PBEsol gives ThSbAs in I4/mmm an electrical resistivity of a square nanowire 8 nm wide at 300 K of 30.9 μΩ cm.
HSE06 predicts that tetragonal ZnAgTlTe2 in I-4m2, tetragonal has a theoretical band gap Eg of 0.65 eV.
r2SCAN+U gives monoclinic VTiLi2O4 in P2/m, monoclinic a volume of 9.1 Å^3/atom.
r2SCAN predicts that cubic Ga2PtMg in F-43m, cubic has a net magnetization of 0.00 μ_B/atom.
r2SCAN+rVV10 predicts that LiCaAcN2 in P3m1 has an enthalpy of formation of -0.99 eV/atom.
the Bethe-Salpeter equation (on r2SCAN's bands) gives kotoite (Mg3B2O6) (gap: G0W0) a BSE-calculated electron–hole binding energy of the lowest-lying spin-singlet exciton of 1.470 eV, an energy of the first bright exciton relative to the lowest singlet exciton of 130 meV, an energy spacing from the lowest singlet exciton (S1) to the first nondark one of 130 meV, a total oscillator strength of the lowest bright exciton of 0.13 per nm³, a f_osc (first bright exciton, optimal polarization) of 0.4 per nm³ and an energy of the lowest singlet exciton relative to the lowest triplet of 149.6 meV.
r2SCAN, of the electrons alone, at long wavelengths predicts that orthorhombic Pr2O2Se in Amm2, orthorhombic has a real part of the refractive index of 2.258 and an optical anisotropy Δn of 0.161.
r2SCAN predicts that monoclinic ReCs3N3 in C2/m, monoclinic has a net magnetization of 0.00 μ_B/atom.
PBEsol predicts that Ta2Cd6SnC in R-3m has a volume of 19.2 Å^3/atom.
r2SCAN+rVV10 gives cubic SrZrO3 in Pm-3m a volume of 14.2 Å^3/atom. Measurements on SrZrO3 (Pnma) find a volume of 13.79 Å³/atom (diffraction).
phonons alone in r2SCAN, at 300 K predicts that ZrAuIn2 in P4/mmm has an electron mean free path at 300 K of 9.0 nm.
r2SCAN predicts that rhombohedral perovskite NbKO3 has a theoretical min. direct gap of 3.65 eV.